Simulation summary

PBEsol gives fcc Co a C12 of 192.5 GPa, a C44 of 162.4 GPa and a maximum local spin moment of 1.612 Bohr magnetons. In the lab, it shows a C12 of 160 GPa (298 K) and a C44 of 92 GPa (298 K). In the lab, Co (cubic close-packed (fcc), nanocrystalline, Fm-3m) shows an ordered moment of 1.8 μB (film, 21.6 nm, for Co, 300 K, SQUID magnetometry).

PBEsol predicts that Ni [Fm-3m] has a C12 of 180.7 GPa, a C44 of 150.6 GPa, a maximum local spin moment of 0.638 Bohr magnetons, a Poisson's ratio νH in the Hill approximation of 0.292, a longitudinal sound speed in the polycrystalline material of 6.283 km/s and a shear sound speed (polycrystalline) of 3.406 km/s. In experiments on Ni (Fm-3m), the C12 is 152 GPa (fcc, single crystal), the C44 is 118 GPa (fcc, single crystal, 298 K), the ordered moment is 0.6 μB (fcc, for Ni, 0 K, neutron diffraction), the Poisson's ratio is 0.31 (fcc, 298 K), the longitudinal speed of sound is 5.6 km/s (isotropic) and the transverse speed of sound is 2.96 km/s (polycrystal, 293 K).

PBE gives bcc Fe [Im-3m] a C12 of 144.5 GPa, a C44 of 97.10 GPa, a maximum local spin moment of 2.194 Bohr magnetons, a Poisson's ratio νH in the Hill approximation of 0.308, a longitudinal sound speed in the polycrystalline material of 6.032 km/s and a shear sound speed (polycrystalline) of 3.175 km/s. As measured, it has a C12 of 141 GPa (α, bcc, single crystal, 298 K), a C44 of 116.6 GPa (bcc, single crystal, 300 K, adiabatic), an ordered moment of 2.175 μB (α, for Fe, 300 K, spin moment), a Poisson's ratio of 0.29 (α, 298 K), a longitudinal speed of sound of 5.85 km/s (293 K, isotropic solid) and a transverse speed of sound of 3230 m/s (from measured elastic properties).